Simulation summary

PBE predicts that Al2PAs (space group P3m1) (+3% biaxial strain in the (0001) plane) has an E_strained − E_unstrained of 19.82 meV per atom and a mean biaxial stress (tension positive) of 4.599 GPa.
PBEsol predicts that TiWO5 (space group I4mm) (at 20 GPa) has a theoretical lowest direct band-gap energy E_dir of 1.045 eV.
GW (G₀W₀@PBE) predicts that CsCl-type AgCl has a theoretical energy band gap of 1.86 eV. When AgCl (Fm-3m) is measured, the band gap is 3.0 eV.
PET-OMat-S (machine-learned potential) predicts that W3MoSi8 (space group P2/m) has a bulk modulus B_0 of 211 GPa.